Task: estimate the DFT-LDA result for a Zn atom occupying a Cu lattice site (ZnCu) in Sr2Cu2SSeF2 [#99] (1 of 8 replaced) (remark: doubtful: it includes the strain energy of another functional's geometry).
Answer: substitution energy 1.27 eV

Q: What does DFT-LDA give for Na3Ba3PBi2(10-10) surface [#189] (21.7 Å thick) (remark: doubtful: it includes the strain energy of another functional's geometry)?
A: The surface energy is 0.64 J/m².

Task: estimate the r²SCAN result for MgZn4S3Te2(11-20) surface [#160] (4.0 Å thick).
Answer: surface energy 0.23 J/m²

Q: What does GGA-PBEsol give for ThNF(10-10) surface [#166] (6.9 Å thick)?
A: The surface energy is 1.52 J/m².

Task: estimate the revPBE0 result for Ag4Cd2Sn2Te7Se [#8] (pair in the far arrangement) (remark: doubtful: it includes the strain energy of another functional's geometry).
Answer: interaction energy of the pair (negative for attraction) -0.019 eV

Q: What does vdW-DF3-opt1 give for Cd substituting for Sr in Sr2CuO3 [Immm] (1 in 10)?
A: The density of states within about 0.4 eV of the Fermi level is 0.130 states/eV per atom.

Q: What does r²SCAN give for MnRhP [P-62m]?
A: The lattice constant a is 6.225 Å and the lattice constant c is 3.583 Å.
In the lab, MnRhP (P-62m) shows a = 6.223, c = 3.585 Å (X-ray diffraction).

Task: estimate the GGA-PBEsol result for a (001)-cut slab of Mg5TiIr6 (thickness ≈ 13 Å, indexed as {110} in the underlying cubic cell, In substituted for the outermost Mg).
Answer: work function 4.36 eV

Task: estimate the AM05 result for MgTi2C [#194] (remark: doubtful: it includes the strain energy of another functional's geometry).
Answer: formation energy -0.52 eV per atom

Task: estimate the HSE result for a Pt atom occupying an Ag lattice site (PtAg) (6-fold site) in LaAg5 [#191] (1 of 30 replaced) (remark: doubtful).
Answer: substitution energy -1.25 eV

Q: What does GGA-PBEsol give for Fe2CoNi3(11-20) surface [#164] (6.2 Å thick)?
A: The surface energy is 2.70 J/m².

Q: What does HSE give for a neutral vacant S site (VS) (site 1 of 4) in Cd4SnS4Se [#8] (30 atoms/cell) (remark: doubtful: the average over energy may be far from the value at the Fermi level itself, and can even change the other way)?
A: The density of states within about 0.4 eV of the Fermi level is 0.036 states/eV per atom.

Task: estimate the HSE result for PbCO2Cl [#12].
Answer: computed smallest direct gap 4.520 eV

Q: What does r²SCAN give for MoRh4Pt4(100) surface [#139] (16.3 Å thick)?
A: The density of states within about 0.2 eV of the Fermi level is 1.129 states/eV per atom.

Task: estimate the PET-OMat-S (machine-learned potential) result for BaAuZn2Si [#107].
Answer: lowest optical phonon at the zone centre (negative if imaginary) 80.69 cm⁻¹

Q: What does PET-OMAD-S (machine-learned potential) give for Sn3BiTe4 [#166]?
A: The volume is 31.2 Å³ per atom.

Task: estimate the HISS result for Ca2Pd2Cu(100) surface [#71] (6.4 Å thick) (remark: doubtful: it includes the strain energy of another functional's geometry).
Answer: surface energy 0.98 J/m²

Q: What does r²SCAN give for Sr substituting for La in LaInO3 [P63/mmc] (1 in 6)?
A: The net spin moment of the cell is 1 μB and the largest spin moment on one atom is 0.083 μB.

Task: estimate the DFT-LDA result for Pt3Sn2 [#62] (remark: doubtful: it includes the strain energy of another functional's geometry).
Answer: formation energy -0.38 eV per atom

Task: estimate the DFT-LDA result for Pb3Sn2Se5(11-20) surface [#166] (8.5 Å thick).
Answer: ionization potential 4.69 eV

Q: What does GGA-PBEsol give for CsInBr2(001) surface [#15] (10.0 Å thick)?
A: The mean distance to the nearest neighbour is 3.081 Å, the distance between the film's outermost nuclei is 7.151 Å and the shortest distance between two atoms is 2.866 Å.

Task: estimate the HSE result for a Cu atom occupying a Ru lattice site (Cu_{Ru}) (next to 6 Ru and 8 V) in V2Ru3Zn [#123] (1 of 12 replaced).
Answer: density of states within about 0.4 eV of the Fermi level 0.223 states/eV per atom

Q: What does vdW-DF3-opt2 give for RhSn4(001) surface [#142] (17.4 Å thick)?
A: The work function is 4.55 eV.

Task: estimate the GGA-PBEsol result for the (100) surface of SmCu2Sn2 [P4/nmm] (4.4 Å film).
Answer: computed band gap 0.00 eV